Computed values

- CdSiP2 [I-42d]: hybrid DFT (HSE06) (remark: the highest polar mode's) TO phonon at Γ 490 cm⁻¹
- cubic CsSnCl3 [Pm-3m]: optB88-vdW volume 34.4 Å³ per atom; vs experimental value: volume 33.35 Å³/atom (diffraction)
- rock salt lithium iodide: revPBE electronic permittivity 3.93; vs experimental value: electronic permittivity 3.8 (tabulated)
- hexagonal Pd2Ge [P-62m, hexagonal]: r2SCAN+rVV10 lattice constant a 6.649 Å, lattice constant c 3.494 Å; vs experimental value: a = 6.712, c = 3.408 Å (Fe2P type)
- phosphoric acid [P21/c, monoclinic]: BLYP (remark: it relaxed far from the starting structure) lattice constant a 6.125 Å, lattice constant b 4.894 Å, lattice constant c 19.937 Å, cell angle β 89.00 degrees
- rock salt strontia [Fm-3m, cubic]: rev-vdW-DF2 (remark: without LO-TO splitting) highest zone-center phonon 211 cm⁻¹; vs experimental value: highest zone-centre phonon 227 cm⁻¹ (infrared dielectric response)
- lithium metasilicate [Cmc21, orthorhombic], on the r2SCAN structure: r2SCANh calculated band gap 6.97 eV
- LaOBr [P4/nmm]: optB88-vdW formation energy -3.21 eV per atom